C8H22N2O20 (space group P-1), pressure: 1.5 GPa | r²SCAN+D3(BJ) (remark: doubtful: the cell's symmetry or starting geometry may have kept it from a lower structure) | electron effective mass m* 7.90 mₑ
scheelite-type LuO4V, (001) plane strained biaxially by +1.6% | DFT-PBEsol | mean atomic volume 11.4 Å^3/atom [expt.: unstrained LuO4V (I41/amd): volume = 12.80 Å³/atom (298 K, diffraction)]
Au8Zn2Ga (space group C2/m) | hybrid DFT (HSE06) | average DOS within approximately ±0.4 eV of the Fermi level 0.241 states/eV per atom
beryllium tin lead arsenide Be2SnPbAs4 (space group I-4) | optPBE-vdW | mean atomic volume 23.7 Å^3/atom
Ti4C2AsSe (space group P-6m2) | hybrid DFT (HSE06) | calculated band-gap energy 0.00 eV
yttrium iron oxide Y2FeO4 (space group I4/mmm) | DFT-PBEsol | net magnetization 0.36 μB/atom
Sb2Te3 (space group R-3c), under uniaxial strain of -1% in the [1-100] direction | TM | calculated minimum direct band gap 0.538 eV
barium rhenium fluoride BaReF6 (space group R-3m) | PBEsol+SOC | calculated band-gap energy 1.25 eV